First-principles data

formula, space group, system, method, remark, result, measured
zinc-blende AlP, -, "+2% biaxial strain in the (001) plane, other dimensions held", GW (G₀W₀@PBE), -, theoretical lowest direct bandgap 3.773 eV, unstrained AlP (F-43m): smallest direct gap = 3.62 eV (experimental value from Madelung's handbook)
NiAgIr2, P4/mmm, -, PBE, doubtful, average Fermi velocity 3.038 10⁵ m/s, -